First-principles data

At the LAK level, a V_Mo⁰ center in C5 Mo1 Nb1 W3 (space group No. 156) (40 atoms per supercell, pure elements as reference) (remark: doubtful: it includes the strain energy of another functional's geometry) shows an E_f of 5.5 eV.

According to SCAN+rVV10, Re substituting for W (6-fold site) in HfW2 (space group P63/mmc) (1 in 24) has an electronic density of states near the Fermi level (within about 0.4 eV) of 0.501 states/eV per atom.

In the lab, undoped SnS2 (2H polytype, hexagonal layered, P-3m1) shows a band gap of 2.25 eV (single crystal, 300 K, FTIR optical absorption). At the HISS level, a Cu_Sn center in 2H-tin disulfide (space group No. 164) (on 1 of 9 sublattice sites) shows a theoretical widest band gap in the vicinity of the Fermi level of 0.827 eV, a theoretical energy gap between occupied and unoccupied states of 0.000 eV, a total spin moment ms of the cell of 1 μ_B and a highest spin magnetic moment among all atomic sites of 0.355 μ_B.

According to r²SCAN+D4, Cu1 In3 (space group No. 11) has an E_form of 0.0 eV atom⁻¹.

According to HISS, Ca2 In1 Pt2(010) surface (space group No. 15) (t_film = 8.5 Å) has a theoretical bandgap energy of 0.0 eV.

According to HSE06, a F_Cl center (14-fold site) in Cl3 Cu3 H6 O6 Y1 (space group No. 164) (on 1 of 6 sublattice sites) (remark: not the ground state) has a theoretical energy gap between occupied and unoccupied states of 3.718 eV, a total spin moment ms of the cell of 6 μ_B and a highest spin magnetic moment among all atomic sites of 0.780 μ_B.

At the HSE06 level, a Ge_Si center in Co1 Si4 (space group No. 139) (on 1 of 20 sublattice sites) shows an electronic density of states near the Fermi level (within about 0.4 eV) of 0.191 states/eV per atom.

At the WC level, Al1 Mg1 Zr1(101̄0) surface (space group No. 189) (t_film = 6.8 Å) shows an electronic density of states near the Fermi level (within about 0.2 eV) of 1.092 states/eV per atom.

At the HSE06 level, Co1 Cr1 Ti2 (space group No. 123) shows an electronic density of states near the Fermi level (within about 0.4 eV) of 0.632 states/eV per atom.

According to HSE12s+SOC, ordered In₀.₄Ga₀.₄Al₀.₂As(100) surface (space group No. 119) (t_film = 4.1 Å) has a VBM depth below vacuum of 5.6 eV.

According to MACE-MPA-0 (machine-learned potential), Mo1 Sn1 V4 (space group No. 38) has an isotropic aggregate VS of 2.853 km/s and a θD from the mean sound velocity of 386.2 K.

According to r²SCAN+rVV10, a two-dimensional crystal of Mn1 Ni2 S6 (space group No. 12) (1-layer slab) has a theoretical bandgap energy of 0.4 eV.

According to r²SCAN+rVV10, the (101) surface of Sc4ZrCu5 (space group P4/mmm) (12.6 Å film) (remark: doubtful: it includes the strain energy of another functional's geometry) has an E_surf of 2.0 J m-2.

At the PBEsol level, Ba1 Ge1 Mg1 (space group No. 198) shows an electron effective mass of 0.25 mₑ.

According to LDA+U, Co substituting for Cu in CaCu2O2 (space group I41/amd) (25% Co) has a total spin moment ms of the cell of 2 μ_B and a highest spin magnetic moment among all atomic sites of 2.022 μ_B.

According to PBEsol, ordered Ta₂Ge₀.₅Si₀.₅(101) surface (space group No. 124) (t_film = 3.9 Å) has an electronic density of states near the Fermi level (within about 0.2 eV) of 0.837 states/eV per atom.

According to HSE06, a (010) film of SrAg2In5 (about 12 Å thick (on the ordered crystal's own axes), with Ga for the outermost In) has a work function φ of 4.1 eV.

At the r2SCAN level, Pt8 Te1(001) surface (space group No. 139) (t_film = 5.9 Å) shows an electronic density of states near the Fermi level (within about 0.2 eV) of 0.983 states/eV per atom.

According to PBEsol, Al2 Ir1 (space group No. 189) has an E_form of -0.8 eV atom⁻¹.

According to PBEsol+D3(BJ), α-tin(311) surface (space group No. 227) (H-capped slab of thickness 9.9 Å) (remark: doubtful: it includes the strain energy of another functional's geometry) has a surface energy γ relative to the bulk crystal and gas-phase H₂ of 0.724 J m-2.

According to r2SCAN, Hf1 N1 Ti1(001) surface (space group No. 12) (t_film = 19.4 Å) has a work function φ of 3.9 eV.

At the r²SCAN+SOC level, a Ga_B center in B1 Co2 Si1 Zr1 (space group No. 107) (on 1 of 5 sublattice sites) shows an electronic density of states near the Fermi level (within about 0.4 eV) of 0.481 states/eV per atom.

At the r2SCAN level, Ca4 N1 Sb2(100) surface (space group No. 139) (t_film = 7.1 Å) shows an E_surf of 0.8 J m-2.

At the HSE06 level, Cd2 Mg1 S3(100) surface (space group No. 36) (t_film = 6.1 Å) shows an E_surf of 0.4 J m-2.